First-principles data

Task: estimate the HSE12 result for MgCd3O4 (P-43m) (+0.75% uniaxial strain along [110]).
Answer: computed bandgap energy 2.25 eV

Task: estimate the HSE06 result for LaYAl2In2 (P-3m1).
Answer: computed bandgap energy 0.00 eV

Q: What does B3LYP give for Sr<sub>2</sub>FeH<sub>6</sub> (Fm-3m)?
A: The computed bandgap energy is 4.02 eV.

Task: estimate the HSE06 result for MgTiRuIr (F-43m).
Answer: computed bandgap energy 0.00 eV

Task: estimate the optB86b-vdW result for Ta2Ga (I4/mmm).
Answer: computed bandgap energy 0.00 eV

Q: What does PBEsol give for Mg<sub>3</sub>Ca (I4/mmm) (constrained to the Mg<sub>3</sub>Y lattice)?
A: The computed bandgap energy is 0.00 eV.

Q: What does HSE06 give for Cu<sub>2</sub>HgTiS<sub>4</sub> (I-42m)?
A: The computed bandgap energy is 1.27 eV.

Q: What does HSEsol give for ScAsO<sub>4</sub> (Cmmm)?
A: The computed bandgap energy is 2.54 eV.

Q: What does LAK give for Ge3Sn (R-3m)?
A: The computed bandgap energy is 0.00 eV.

Task: estimate the M06-2X result for Ba3GeSe5 (I4/mcm).
Answer: computed bandgap energy 4.20 eV

Task: estimate the LDA result for Ga2BAs2Sb (Imm2).
Answer: computed bandgap energy 0.73 eV

Q: What does HSE06 give for Sc<sub>3</sub>InN<sub>4</sub> (P4/mmm)?
A: The computed bandgap energy is 1.39 eV.

Q: What does HSE06 give for Ca<sub>2</sub>RuN<sub>2</sub> (I4/mmm)?
A: The computed bandgap energy is 0.00 eV.

Task: estimate the LDA result for GaTe (R-3m) (constrained to the GaSe lattice).
Answer: computed bandgap energy 0.00 eV
When unstrained GaTe (layered, C2/m) is measured, the band gap is 1.8 eV (0 K).

Q: What does r²SCAN give for Sc<sub>2</sub>SbAsO<sub>6</sub> (R3m)?
A: The computed bandgap energy is 4.24 eV.

Task: estimate the HISS+SOC result for Ga3AlAsSb2P (Pm).
Answer: computed bandgap energy 1.22 eV

Task: estimate the B1WC result for Cs<sub>2</sub>NaFeCl<sub>6</sub> double perovskite.
Answer: computed bandgap energy 2.68 eV
Experiment gives it a band gap of 2.07 eV.

Task: estimate the PBEsol+DMFT result for Ni5Al3 (Cmmm) (+2% biaxial strain in the (100) plane).
Answer: computed bandgap energy 0.00 eV

Q: What does HSE06 give for CaAsPN<sub>4</sub> (Cc)?
A: The computed bandgap energy is 4.51 eV.

Task: estimate the HSE06 result for NbRh2Hg (I4/mmm) (+2% biaxial strain in the (001) plane, other dimensions held).
Answer: computed bandgap energy 0.00 eV

Task: estimate the r²SCANh result for Sr<sub>2</sub>SiF<sub>8</sub> (C2/m).
Answer: computed bandgap energy 8.66 eV

Q: What does HSE06 give for CsLiZrF6 (P312)?
A: The computed bandgap energy is 9.16 eV.

Q: What does HSE06 give for BaPbW<sub>2</sub>O<sub>8</sub> (I-4m2)?
A: The computed bandgap energy is 5.72 eV.

Task: estimate the DSH result for NaYAs<sub>2</sub>O<sub>7</sub> (C2) (ε_[100] = +2%, uniaxial).
Answer: computed bandgap energy 8.05 eV

Q: What does DD-r²SCANH give for Mg<sub>3</sub>Zn<sub>2</sub>O<sub>5</sub> (R-3m)?
A: The computed bandgap energy is 6.26 eV.

Task: estimate the HSE06 result for Zn5SSe2Te2 (R3m).
Answer: computed bandgap energy 1.47 eV

Q: What does HSE06 give for CuHg<sub>2</sub>GaS<sub>4</sub> (I-4)?
A: The computed bandgap energy is 1.02 eV.

Q: What does TASK give for SrMgNBr (R-3m)?
A: The computed bandgap energy is 3.84 eV.

Task: estimate the HSE06 result for SrAuPdSi<sub>2</sub> (I-4m2).
Answer: computed bandgap energy 0.00 eV

Q: What does HSE06 give for GaAl<sub>2</sub>N<sub>3</sub> (Immm)?
A: The computed bandgap energy is 4.12 eV.
Measurements on GaAl2N3 (alloy, P63mc) find a band gap of 4.87 eV (film, optical transmittance and reflectance).

Task: estimate the HSE06+D3(BJ) result for WSTe (P-3m1) (biaxially strained by +2.4% in the (0001) plane).
Answer: computed bandgap energy 0.60 eV

Q: What does HISS give for CaClI (C2/m) (+3% uniaxial strain along [001], other dimensions held)?
A: The computed bandgap energy is 5.79 eV.